{"formula": "cubic SrCl2", "xc": "r2SCAN", "volume [Å³/atom]": 28.5, "experimental value": "volume 28.23 Å³/atom (diffraction)"}
{"formula": "WC-type NbN", "xc": "PET-MAD-S 1.6 (machine-learned potential)", "volume [Å³/atom]": 11.0, "experimental value": "volume 10.44 Å³/atom (diffraction)"}